Computed values

monoclinic Cd2InKSeTe3 (Cm, no. 8) by r2SCAN+D3(BJ)-ATM → volume per atom 34.5 Å³ per atom
triclinic BrCl5LuRb3 (P1, no. 1) by PBEsol+D3 → calculated band-gap energy 4.70 eV
tetragonal CrCu2S4 (P-42m, no. 111), (001) biaxial strain, ε = +1% by DFT-LDA → strain energy 1.387 meV atom⁻¹, average in-plane stress (tensile positive) 1.403 GPa
monoclinic AgCNTe (Cm, no. 8) by DFT (r2SCAN) → Γ-point frequency of the computational cell's topmost phonon branch 2201 cm-1
orthorhombic Fe2Pd (Cmmm, no. 65) by EAM (force field) (remark: without LO-TO splitting) → highest Γ-point phonon frequency 248 cm-1
orthorhombic PbSnTi6 (Amm2, no. 38) by DFT (PBEsol) → bulk modulus B 122 GPa
rhombohedral AlLaO3 (R-3c, no. 167) by DFT (PBEsol) → calculated E_g (direct) 3.968 eV; vs experimental value: band gap 5.6 eV (single crystal, optical measurement)
tetragonal AuSbSr2 (I4/mmm, no. 139) by WC → calculated band-gap energy 0.49 eV
rhombohedral F6PbPd (R-3, no. 148), (0001) biaxial strain, ε = +1% by hybrid DFT (HSE06) (remark: doubtful: it relaxed to a cell whose proportions differ from the given one's by over 8%; without LO-TO splitting) → highest Γ-point phonon frequency 576 cm-1
tetragonal AgGaGe5 (P4/mmm, no. 123) by HISS+SOC → volume per atom 19.4 Å³ per atom
Ga4B2N4AsP (Cm) by SCAN+rVV10 → volume per atom 11.8 Å³ per atom
monoclinic PoSe2 (C2/m, no. 12) by r2SCAN+rVV10 → formation enthalpy -0.07 eV per atom
trigonal CsKRb2Te2 (P-3m1, no. 164) by DFT-LDA → calculated band-gap energy 1.39 eV
SnSi4C5 (I-4) by hybrid DFT (HSE06) (remark: doubtful: it includes the strain energy of another functional's geometry) → formation enthalpy -0.06 eV per atom
orthorhombic BeCd2HgS4 (Pmm2, no. 25) by DFT (PBEsol) → conduction-band effective mass 0.14 m_e
orthorhombic Al2BiO8Sb (Immm, no. 71) by DFT-LDA → volume per atom 10.6 Å³ per atom